Calculated properties

HSE06 predicts that Ac2TlRbTe4 (space group R-3m) has a theoretical band-gap energy of 2.1 eV. HSEsol predicts that I-WCu2S4 (space group I-42m) has a theoretical band-gap energy of 0.6 eV. Measurements on it find a band gap of 2.1 eV (powder, diffuse reflectance). r2SCAN gives BeZr3Sc3P2 (space group P-62m) a theoretical band-gap energy of 0.0 eV. PBE gives MnSr2O3Cl (space group P4/nmm) a theoretical band-gap energy of 0.0 eV. r2SCAN predicts that PdCeSb (space group P63mc) has a theoretical band-gap energy of 0.0 eV. r2SCAN+rVV10 gives Bi2BaO6 (space group P-31m) a theoretical band-gap energy of 1.9 eV. In the lab, it shows a band gap of 1.93 eV (PbSb2O6 type). r2SCANh gives La2PH3 (space group P-3m1) a theoretical band-gap energy of 1.7 eV. r2SCAN+rVV10 gives VPb2O3F2 (space group I4mm) a theoretical band-gap energy of 1.2 eV. HSEsol predicts that InMgKSb2 (space group P2/m) has a theoretical band-gap energy of 0.7 eV. DD-r2SCANH predicts that anhydrite (CaSO4) (space group Cmcm) has a theoretical band-gap energy of 10.5 eV. HSE06 gives CaCN2 (space group Pnnm) a theoretical band-gap energy of 5.6 eV. HSE06 predicts that Ba2MgMoO6 (space group Fm-3m) has a theoretical band-gap energy of 3.5 eV. Experimentally, Ba2MgMoO6 (Fm-3m) has a band gap of 2.7 eV (powder, diffuse reflectance). HSE06 predicts that NbTaO4I2 (space group Pm) has a theoretical band-gap energy of 1.4 eV. HSE06 gives Au3TlI4 (space group P-1) a theoretical band-gap energy of 2.3 eV. GW (G₀W₀@r2SCAN) predicts that wurtzite CdSe (space group P63mc) has a theoretical band-gap energy of 1.8 eV. Experiment gives it a band gap of 1.8 eV (0 K). HSE06 gives BeLi2F4 (space group Fd-3m) a theoretical band-gap energy of 11.4 eV. r2SCAN+rVV10 predicts that Bi2LaNa3 (space group P-3m1) has a theoretical band-gap energy of 0.8 eV. HSE06 gives TlSbTeSe (space group P21/m) a theoretical band-gap energy of 0.7 eV. r2SCAN+U predicts that K3Ti2F9 (space group P321) has a theoretical band-gap energy of 2.0 eV. HSE06 gives K2NiP2 (space group Cmcm) a theoretical band-gap energy of 1.9 eV. HSE06 gives RbAlSe2 (space group I-42d) a theoretical band-gap energy of 3.7 eV. r2SCAN predicts that Cu2CsBr3 (space group Cmcm) has a theoretical band-gap energy of 1.9 eV. Experimentally, it has an optical gap of 3.89 eV (powder, photoluminescence excitation peak at room temperature). HSE06 predicts that Cd4CsSb3 (space group R-3m) has a theoretical band-gap energy of 0.0 eV. HSE06 predicts that PtLiRb (space group P4/nmm) has a theoretical band-gap energy of 1.2 eV. r2SCAN+rVV10 predicts that PtCs2N2 (space group Immm) has a theoretical band-gap energy of 0.9 eV. r2SCAN predicts that Cd4CsP3 (space group P4/mmm) has a theoretical band-gap energy of 0.8 eV. HSE06 gives CoSbO4 (space group I41md) a theoretical band-gap energy of 3.5 eV. HSE06 predicts that HgTl2O2 (space group C2/m) has a theoretical band-gap energy of 1.9 eV. HSE06 gives WZnPb2O6 (space group R-3) a theoretical band-gap energy of 3.5 eV. HSE06 predicts that AlBO3 (space group Pna21) has a theoretical band-gap energy of 7.4 eV. HSE06 gives Ag2K2GeS4 (space group Fddd) a theoretical band-gap energy of 2.8 eV. an optimally tuned hybrid with spin-orbit coupling gives Tl4Cs2SbF9 (space group P1) a theoretical band-gap energy of 5.3 eV.